{"compound": "delta′-Al3Li", "system": "(111) surface, 6.9 Å thick film", "method": "GGA-PBE", "work function Φ [eV]": 3.99}
{"compound": "InTe", "space_group": "P63/mmc, #194", "system": "(10-10) surface, 11.2 Å thick film", "method": "LDA", "work function Φ [eV]": 4.82}
{"compound": "PtPb4", "space_group": "P4/nbm", "system": "(100) surface, 10.0 Å film", "method": "r²SCAN", "work function Φ [eV]": 3.99}
{"compound": "SiTe2", "system": "In incorporated on the Si sublattice (InSi) in a sheet, x_In = 25%", "method": "optB86b-vdW", "remark": "doubtful", "work function Φ [eV]": 5.13}
{"compound": "CdHf", "system": "(110)-cut slab, roughly 9 Å in thickness, a {100} face of the cubic parent, outermost cadmium substituted with gallium", "method": "GGA-PBEsol", "work function Φ [eV]": 3.92}
{"compound": "W2NbSi6", "space_group": "C2/m, #12", "system": "(100) surface, 8.0 Å thick film", "method": "GGA-PBE", "work function Φ [eV]": 4.33}
{"compound": "C14 Mg2Sr", "space_group": "P63/mmc, #194", "system": "(10-10) surface, 11.2 Å thick film", "method": "GGA-PBE", "work function Φ [eV]": 2.77}
{"compound": "TiHfGe2Si2", "space_group": "F222, #22", "system": "(110) surface, 10.7 Å thick film", "method": "r²SCAN", "work function Φ [eV]": 4.06}
{"compound": "FeCl2", "space_group": "R-3m, #166", "system": "freestanding sheet, 2 monolayers", "method": "GGA-PBEsol", "work function Φ [eV]": 5.14}
{"compound": "Mo2Nb", "space_group": "P-3m1, #164", "system": "(10-10) surface, 3.9 Å thick film", "method": "GGA-PBEsol", "work function Φ [eV]": 4.30}
{"compound": "ScNbGa2", "space_group": "P4/mmm", "system": "(110) surface, 4.1 Å film", "method": "GGA-PBEsol", "work function Φ [eV]": 3.70}
{"compound": "In2Ni3Sb2", "space_group": "C2/m, #12", "system": "(001) surface, 15.4 Å thick film", "method": "GGA-PBE", "work function Φ [eV]": 4.39}
{"compound": "RuAs", "space_group": "Pnma, #62", "system": "(001) surface, 12.7 Å thick film", "method": "LDA", "work function Φ [eV]": 5.07}
{"compound": "hcp Gd", "space_group": "P63/mmc, #194", "system": "(0001) surface, 8.5 Å thick film", "observed": "work function 3.3 eV ((0001) face, 295 K, angle-resolved photoemission with synchrotron radiation)", "method": "GGA-PBEsol", "work function Φ [eV]": 3.57}
{"compound": "Co2NiSi6", "space_group": "P-3m1, #164", "system": "(11-20) surface, 7.5 Å thick film", "method": "GGA-PBEsol", "work function Φ [eV]": 5.06}
{"compound": "MgSb2", "space_group": "P21/m, #11", "system": "(010) surface, 10.1 Å thick film", "method": "GGA-PBE", "work function Φ [eV]": 3.81}
{"compound": "MoWB2", "space_group": "I-4m2, #119", "system": "(100) surface, 4.7 Å thick film", "method": "GGA-PBEsol", "work function Φ [eV]": 4.50}
{"compound": "AlAg", "space_group": "R-3m, #166", "system": "(10-11) surface, 7.7 Å thick film", "method": "r²SCAN", "work function Φ [eV]": 4.08}
{"compound": "YB12", "space_group": "Fm-3m", "system": "(001) surface, 7.5 Å film", "observed": "YB12 (Fm-3m): work function 4.59 eV (298 K)", "method": "r²SCAN", "work function Φ [eV]": 5.30}
{"compound": "Ta3Br8", "space_group": "P-3m1, #164", "system": "freestanding sheet, 1L nanosheet", "method": "PBE+D3(BJ)", "work function Φ [eV]": 4.06}
{"compound": "FeNi", "system": "(110)-cut slab, thickness ≈ 9 Å, indexed as {100} in the underlying cubic cell", "method": "LDA", "work function Φ [eV]": 4.50}
{"compound": "Si3CGe2", "space_group": "P3m1, #156", "system": "(11-20) surface, 5.4 Å thick film", "method": "LDA", "work function Φ [eV]": 5.03}
{"compound": "B27 TiSi", "system": "(010) surface, 3.6 Å thick film", "method": "GGA-PBEsol", "work function Φ [eV]": 4.33}
{"compound": "HfWSTe3", "system": "freestanding sheet", "method": "GGA-PBEsol", "remark": "doubtful", "work function Φ [eV]": 4.95}